DFT results

formula & space group & case & measured & method & remark & result \\
\hline
HfTi5Cr2N8 & #139 & - & - & r²SCAN & not the ground state & density ρ 6.763 g/cm^3; mean nearest-neighbour (NN) spacing 2.076 Å; cell length a 4.278 Å; c 17.01 Å; Ti–neighbour distance averaged over the 6 closest atoms 2.138 Å; Hf–neighbour distance averaged over the 6 closest atoms 2.154 Å \\
RuCoSi2 & #4 & - & - & r²SCAN & doubtful: it includes the strain energy of another functional's geometry & formation energy per atom -0.56 eV/atom \\
LiBeAs & #129 & (1 0 0) face, film 7.5 angstroms in thickness & - & GGA-PBE & - & ionization potential 4.05 eV \\
Co2NiSi6 & #12 & neutral interstitial H, supercell size: 36 atoms, reference: pure elements & - & LDA & doubtful: it includes the strain energy of another functional's geometry & formation enthalpy 0.49 eV \\
CdGeN2 & #156 & Al-on-Ge substitution, +1% biaxial strain in the (0001) plane (indexed on the ordered cell), 25% Al doping & - & GGA-PBE & - & cell length a 3.360 Å; c 5.785 Å; mean dopant–nearest-neighbour distance 1.820 Å; relative change in volume per atom -0.509 % \\
tetragonal BaNi2As2 & #139 & - & band gap = 0 eV (metallic, no gap) & GGA-PBEsol & - & calculated energy gap 0.00 eV \\
CdHg4Te5 & Cm & S substituting for Te (site 4 of 5), 1 in 15 & - & LDA & doubtful: it includes the strain energy of another functional's geometry & substitution energy E_sub -0.10 eV \\
8H-SiC & - & P-on-C substitution (site 2 of 4), P doping level: 12.5% & - & r²SCAN & - & cell length a 3.117 Å; c 21.05 Å; mean dopant–neighbour distance over the 4 closest atoms 2.204 Å; relative change in volume per atom 7.102 % \\
9R-ZnS & #160 & (11-20) face, film 7.5 angstroms in thickness & - & LDA & - & mean nearest-neighbour (NN) spacing 2.238 Å; film thickness measured between the outermost atomic centers 5.969 Å; min. internuclear distance 2.214 Å \\
V3ReS8 & - & 2D sheet & - & GGA-PBE & - & mean nearest-neighbour (NN) spacing 2.351 Å; out-of-plane distance between the outermost atoms 3.034 Å; cell length a 6.314 Å; V–neighbour distance averaged over the 6 closest atoms 2.353 Å \\
ReCoP & #62 & (0 1 0) face, film 7.6 angstroms in thickness & - & GGA-PBE & - & density of states N(E) averaged over approximately EF ± 0.2 eV 0.937 states/eV per atom \\
TlNaF2 & #166 & (11-20) face, film 5.2 angstroms in thickness & - & HSE06@PBE & - & calculated energy gap 3.65 eV \\
IrCu3Al8 & #21 & Zn-on-Al substitution (next to 11 Al, 2 Cu and 2 Ir), Zn doping level: 12.5% & - & WC & - & density of states N(E) averaged over approximately EF ± 0.4 eV 0.385 states/eV per atom \\
SiGe & #164 & neutral vacant Ge site (next to 1 Ge and 3 Si), 32-atom supercell at -1.2% equibiaxial strain parallel to (0001), Si-rich growth conditions & - & LDA & doubtful: it includes the strain energy of another functional's geometry & formation enthalpy 3.37 eV \\
GaAlO3 & #161 & - & - & MACE-MPA-0 (machine-learned potential) & - & formation energy per atom -2.58 eV/atom \\
Zr2Co6Cu6P7 & Pm & C substituting for P (site 6 of 7), 7.14% C & - & GGA-PBE & - & cell length a 9.182 Å; length of lattice vector b 3.572 Å; c 9.109 Å; mean dopant–neighbour distance over the 7 closest atoms 2.189 Å; relative change in volume per atom -1.367 % \\